BaLa2In2Se7 in Pbam, on the r2SCAN+rVV10 structure by DD-RSH-CAM with spin-orbit coupling => theoretical E_g 1.68 eV
α-antimony tetroxide by DFT (r2SCAN) => mean atomic volume 13.1 Å³/atom [lab value: volume 12.90 Å³/atom (diffraction)]
chalcopyrite lithium gallium telluride in I-42d, geometry optimized at the r²SCAN+rVV10 level by r2SCAN+rVV10 with independent particles and HSE06's gap, where absorption reaches 1 per μm (remark: by direct transitions alone, 0.25 eV above the indirect gap) => theoretical optical gap 2.75 eV [lab value: band gap 2.41 eV (chalcopyrite, single crystal, 298 K)]
fluorite-type strontium chloride by revPBE+D3 => G (polycrystalline average) 13.7 GPa, polycrystalline Young's modulus E 36.4 GPa, Poisson coefficient ν in the isotropic approximation 0.324, C11 68.6 GPa, C12 17.4 GPa, C13 17.4 GPa [lab value: shear modulus 14.41 GPa (fluorite, single crystal, 298 K, isotropic Hill average from single-crystal elastic constants, Brillouin scattering), Poisson's ratio 0.313 (fluorite, 300 K, Hill average of single-crystal constants, pulse ultrasonic elastic constants), C11 70.2 GPa (195 K, ultrasonic pulse echo), C12 16.4 GPa (195 K, ultrasonic pulse echo)]
Tl2Cu2SnS4 in Ibam, on the r2SCAN structure by HISS => theoretical direct gap E_g^dir 1.83 eV
cubic cadmium indium sulfide by DFT (r2SCAN) => static k value 12.6 [lab value: static permittivity 17]
Tm2S3 in Ia-3 by DFT (PBEsol) => lattice parameter a 12.375 Å [lab value: a = 12.489 Å (diffraction)]
ZnB12O14(OH)10 in P2_1/c by revTPSS => mean atomic volume 9.2 Å³/atom [lab value: volume 8.94 Å³/atom (296 K, diffraction)]
L21 Rh2MnSn by LAK => mean atomic volume 16.1 Å³/atom [lab value: volume 15.27 Å³/atom (diffraction)]
beta-sodium ferrite by vdW-DF2 => E_form -1.85 eV per atom [lab value: formation enthalpy -1.809 eV/atom (orthorhombic, 298 K)]
cubic magnesium stannide by DFT (LDA) => C33 82.8 GPa, C44 35.9 GPa, C66 35.9 GPa [lab value: C44 36.6 GPa (300 K)]
tantalum trichloride in C2/m by r2SCAN+rVV10 => magnetic moment per atom 0.00 Bohr magnetons per atom
HgIn2S4 in Fd-3m by DFT (r2SCAN) => E_form -0.65 eV per atom
CsCl-type ZrRu by HSEsol => lattice parameter a 3.225 Å [lab value: a = 3.253 Å (diffraction)]
Pr2Te4O11 in C2/c, on the r2SCAN structure by G₀W₀@r2SCAN (remark: 4f levels left out) => theoretical E_g 5.37 eV
Zr5Sn3 in P6_3/mcm by PBE+D3 => lattice parameter a 8.447 Å, length of lattice vector c 5.724 Å [lab value: a = 8.46, c = 5.78 Å (D8_8 type, single crystal, X-ray diffraction)]